Computed values

| compound | space group | functional | mean atomic volume [Å^3/atom] | experiment |
|---|---|---|---|---|
| α-tantalum hemicarbide | #164 | AM05 | 13.6 | volume 13.77 Å³/atom (293 K, diffraction) |
| BaY2ZnO5 | #62 | RPBE | 14.6 | volume 13.81 Å³/atom (diffraction) |
| epsilon-iron monosilicide | - | optB86b-vdW | 10.9 | - |
| monoclinic lanthanum vanadate | - | MS2 | 13.8 | volume 13.91 Å³/atom (diffraction) |